DFT results

* Na8Se3O (Pm-3m): DFT (LDA) Debye temperature from elastic constants 290.3 K
* tin niobate (C2/c), -3.6% uniaxial strain along [100]: DFT-PBEsol (remark: without LO-TO splitting) maximum zone-center phonon frequency (no LO-TO splitting) 877 1/cm
* 2H-zinc(II) selenide: PBEsol+U volume per atom 22.5 Å³ per atom [experiment: volume = 22.39 Å³/atom (diffraction)]
* O (P42/mnm), at 3 GPa: rVV10 (remark: without LO-TO splitting) maximum zone-center phonon frequency (no LO-TO splitting) 1542 1/cm